According to HSE06, Lu3Li3Te2O12 in P1 has a calculated smallest direct gap of 5.42 eV and a density ρ of 7.02 g/cm^3.

According to r2SCAN, YbReB4 in Cmmm has a largest atomic magnetic moment of 0.24 μB, a μ_0M_s of 0.04 T, a spin polarization ratio at the Fermi energy (absolute value) of 65 % and an energy change from FM to the most stable non-FM ordering of 3 meV per magnetic atom.

At the LDA level, In2Ni3Ca in P6/mmm (compare: mixture) shows a V0 (LDA) of 16.41 Å^3/atom and a LDA formation energy of -0.278 eV atom⁻¹.

At the r2SCAN level, Zn3S2O11Te in P1 shows a density ρ of 3.83 g/cm^3, a formation energy with respect to competing phases of 36 meV per atom and a cohesive energy of 4.04 eV atom⁻¹.

According to r2SCAN, ScNiB2 in Pnma has a volume per atom of 10 Å^3/atom.

At the r2SCAN level, SnPd2Sr2 in Fdd2 shows an enthalpy of formation of -0.8 eV atom⁻¹.

According to HSE06, TaSr2TlO6 in I4/m has a calculated bandgap energy of 3.8 eV.

At the r2SCAN level, BiPbCsF6 in Ima2 shows a net magnetic moment μ of 0.0 μ_B/atom.

According to r2SCAN, Mo2WSi6 in C222 has a G-modulus of 165.8 GPa and a Young's modulus of 400 GPa.

According to HSE06, SrCa(O2)2 in I-42d has a net magnetic moment μ of 0.0 μ_B/atom.

When BaLi2GeSe4 (I-42m) is measured, the band gap is 2.4 eV (tetragonal) and the density is 4.431 g/cm³ (tetragonal, calculated from X-ray cell). According to HSEsol, BaLi2GeSe4 in I-42m has a calculated smallest direct gap of 2.19 eV, a density ρ of 4.49 g/cm^3 and a formation energy with respect to competing phases of -30 meV per atom.

According to PBE, CrSeCl in F-43m has a net magnetic moment μ of 0.0 μ_B/atom.

According to r2SCAN+U, Mn2Na3Cl8 in C2/c (remark: the magnetic order is undecided) has a net magnetic moment μ of 0.7 μ_B/atom.

At the r2SCAN level, Ba2Mn3FeGe4 in P42/nnm shows a net magnetic moment μ of 0.0 μ_B/atom.

At the r2SCAN level, Ti2FeN3 in P-3m1 shows an enthalpy of formation of -1.3 eV atom⁻¹.

In experiments on Fe2As (P4/nmm), the volume is 13.10 Å³/atom (diffraction). According to r2SCAN, Fe2As in P21/c has a volume per atom of 14 Å^3/atom.

According to r2SCAN+rVV10, VFeO3 in Pnma has an enthalpy of formation of -2.2 eV atom⁻¹.

According to r2SCAN, ThOTe in P4/nmm has an enthalpy of formation of -2.9 eV atom⁻¹.

According to HSEsol, InLuN2 in I41/amd has a volume per atom of 13 Å^3/atom.

At the r2SCAN+D4 level, BiLaOSe2 in P21/m shows a volume per atom of 25 Å^3/atom.

At the r2SCAN level, BaNaSb in Pnma shows a density ρ of 4.43 g/cm^3, a formation energy with respect to competing phases of -89 meV per atom and a cohesive energy of 2.95 eV atom⁻¹.

According to PBEsol+U+V (U and V by linear response), MnSO4 in I-4 has a largest magnetic moment on any atom calculated with PBEsol+U+V of 4.12 μB.

According to r2SCAN, U3Lu2O10 in P-1 has a calculated smallest direct gap of 0.18 eV.

According to r2SCAN, VF2 in I41/amd has a largest atomic magnetic moment of 2.25 μB, a μ_0M_s of 0.00 T and an energy change from FM to the most stable non-FM ordering of -31 meV per magnetic atom.